{"formula": "Li2CuCo2O6", "sg": "C2/m", "xc": "r2SCAN meta-GGA", "cell volume per atom [Å^3/atom]": 9}
{"formula": "Cd2Ge2AsP3(001) surface", "sg": "C2", "xc": "r2SCAN meta-GGA", "surface energy σ [J/m2]": 0.8}
{"formula": "Fe4Ni5Zn", "sg": "Pmmm", "xc": "r2SCAN meta-GGA", "remark": "the magnetic order is undecided", "magnetization M [μB per atom]": 1.4}
{"formula": "Cu2CdSiSe4", "sg": "I-42m", "xc": "HSE06 hybrid DFT", "calculated smallest valence-to-conduction band separation at the same k-point [eV]": 1.55, "calculated band gap with SOC [eV]": 1.47}
{"formula": "MgZnSn2As4", "sg": "I-4", "case": "Ge on As's site", "xc": "r2SCAN+rVV10, against HSE06's band edges", "min(E_T − E_V, E_C − E_T) for the deepest defect level [eV]": 0.30, "E_A − E_V [eV]": 0.30, "classical capture barrier height in the configuration coordinate diagram [eV]": 0.65, "photon energy at the acceptor emission maximum [eV]": 0.56}
{"formula": "ZnIn4P4S", "sg": "R3m", "case": "F interstitial", "xc": "the study of a defect (r2SCAN, against HSE06's band edges)", "energy of formation of the defect with the Fermi energy at the gap centre, in the growth limit that favours it [eV]": 0.25, "ΔE_f of the interstitial (E_F at mid-gap, μ of the pure element) [eV]": -3.24}
{"formula": "HgBeS2", "sg": "I-42d", "xc": "r2SCAN meta-GGA", "remark": "no self-trapped carrier was found", "hole self-trapping energy [eV]": 0.00}
{"formula": "La3Ni4P4O2", "sg": "I4/mmm", "case": "temperature: 1200", "xc": "PET-MAD corrected by r2SCAN, by classical dynamics at 300 K", "linear CTE at room temperature (MD, DFT-corrected potential) [×10⁻⁶ K⁻¹]": 11.2}
{"formula": "Pt5Cu3(0001) surface", "sg": "R-3m", "xc": "r2SCAN meta-GGA", "surface energy σ [J/m2]": 1.7}
{"formula": "CaTi2Ir2", "sg": "I4/mmm", "xc": "r2SCAN+rVV10", "formation energy [eV per atom]": -0.7}
{"formula": "Ni2Al(01-12) surface", "sg": "P-3m1", "case": "ISPIN = 1", "xc": "r2SCAN meta-GGA", "surface energy σ [J/m2]": 2.0}
{"formula": "CuMg2InSe4", "sg": "Cm", "xc": "HSE06 hybrid DFT", "formation energy [eV per atom]": -1.0}
{"formula": "Sr2ZnO3", "sg": "C2/c", "xc": "an estimate of Ce³⁺'s light (PBEsol ΔSCF and a learned potential's force constants)", "predicted Stokes shift ΔS of the Ce³⁺ activator [eV]": 0.53, "estimated bandwidth of each component of the Ce³⁺ emission doublet at room temperature [meV]": 294}
{"formula": "InMo3S3", "sg": "P63/m", "xc": "r2SCAN+rVV10", "cell volume per atom [Å^3/atom]": 20}
{"formula": "zirconium tin carbide MAX phase(10-11) surface", "xc": "r2SCAN meta-GGA", "surface energy σ [J/m2]": 1.8}
{"formula": "Ag2MgSiS4", "sg": "Pc", "xc": "r2SCAN, without spin-orbit coupling, over all directions", "electron effective mass m* [m0]": 0.26}
{"formula": "Ca4As2S", "sg": "I-42d", "xc": "HSE06 hybrid DFT", "calculated smallest valence-to-conduction band separation at the same k-point [eV]": 2.39, "calculated band gap with SOC [eV]": 2.31}
{"formula": "Bi3AsTe3", "sg": "R3m", "xc": "r2SCAN+rVV10", "magnetization M [μB per atom]": 0.0}
{"formula": "Sr2Sc2O5(100) surface", "sg": "C2/m", "xc": "r2SCAN+rVV10", "remark": "about 1.4 eV less on a face of like energy", "electron affinity (semilocal DFT) [eV]": 0.98, "semilocal ionization energy [eV]": 4.97}
{"formula": "YMnSi", "sg": "P4/nmm", "xc": "r2SCAN meta-GGA", "formation energy [eV per atom]": -0.7}
{"formula": "HfZr27Te26", "sg": "Amm2", "case": "ISPIN = 1", "xc": "r2SCAN meta-GGA", "cell volume per atom [Å^3/atom]": 24}
{"formula": "ZrSiTe (zirconium silicon telluride)", "sg": "P4/nmm", "xc": "r2SCAN+rVV10", "magnetization M [μB per atom]": 0.0}
{"formula": "HfZr5Si4", "sg": "P4/m", "xc": "r2SCAN meta-GGA", "bulk modulus B [GPa]": 140}
{"formula": "Ca3SnSe4", "sg": "Pm-3m", "case": "start: r²SCAN", "xc": "G0W0@r2SCAN", "smallest vertical quasi-particle gap at the G₀W₀ level with an r²SCAN reference [eV]": 0.46, "lowest direct bandgap relative to the fundamental bandgap (one-shot GW from r2SCAN) [eV]": 0.00}